[PET-MAD-S 1.6+D3(BJ) (machine-learned potential)] Al2AsSb in P-4m2: volume = 25.7 Å3/atom
[DFT-PBEsol] Hg2Cd2STe3 in Pm, under biaxial strain of -2.4% in the (100) plane: energy difference ΔE with respect to the unstrained lattice = 4.805 meV per atom, mean biaxial stress (tension positive) = -1.021 GPa
[PET-OMat-S (machine-learned potential)] GeSe in Ibam, at 2 GPa: volume = 24.0 Å3/atom [experiment: GeSe (Pnma) at ambient pressure: volume = 22.57 Å³/atom (diffraction)]
[DFT-r2SCAN] B2NP in R3m: electron band mass = 0.40 m_0
[DFT-PBEsol] RuBaO3 in Cmmm, with the lattice vectors of SrRuO3: magnetization M = 0.22 μB/atom [experiment: unstrained RuBaO3 (3C cubic perovskite, Pm-3m): saturation moment per atom = 0.16 μB]
[MACE-MPA-0 (machine-learned potential)] SnSi4C5 in I-4m2: volume = 11.6 Å3/atom
[DFT-r2SCAN] TiWO4 in Pmn2_1, under biaxial strain of -1% in the (001) plane: volume = 10.8 Å3/atom
[DFT-r2SCAN] In4PO4I in C2/m, under uniaxial strain of +3% in the [100] direction, other dimensions fixed: energy difference ΔE with respect to the unstrained lattice = 5.503 meV per atom, uniaxial stress σ (positive in tension) = 2.931 GPa
[DFT-PBE] NbCrS4 in Cmmm: mean density of states in a window of roughly ±0.2 eV centred on EF = 0.430 states/eV per atom, spin polarization ratio near the Fermi energy = 42.12 %, maximum local spin moment = 2.634 Bohr magnetons
[DFT-PBEsol] Mg2YbSb2 in P-3m1, under biaxial strain of -1.5% in the (0001) plane: lowest zone-center optical phonon frequency (negative if imaginary) = 82.26 cm-1
[MACE-MPA-0 (machine-learned potential)] Al3InSe6 in Cm: lowest zone-center optical phonon frequency (negative if imaginary) = 44.94 cm-1
[DFT-PBE] ReVSe4 in P-6m2: mean density of states in a window of roughly ±0.2 eV centred on EF = 0.824 states/eV per atom, spin polarization ratio near the Fermi energy = -7.52 %, maximum local spin moment = 0.422 Bohr magnetons
[rigid-ion Morse (force field)] TiSiO4 in P6_3mc (remark: without LO-TO splitting): highest phonon wavenumber at q = 0 (without LO–TO splitting) = 1058 cm-1
[DFT-PBE] Co2PdMn in P4mm: mean density of states in a window of roughly ±0.2 eV centred on EF = 1.212 states/eV per atom, spin polarization ratio near the Fermi energy = -30.18 %, maximum local spin moment = 3.425 Bohr magnetons
[SevenNet-l3i5 (machine-learned potential)] LaRu3Pb2 in P6/mmm, at 6 GPa: volume = 20.6 Å3/atom
[HSE06@PBE] Al2Ga3InP6 in Cm, under biaxial strain of +2.4% in the (100) plane: calculated electronic band gap = 1.79 eV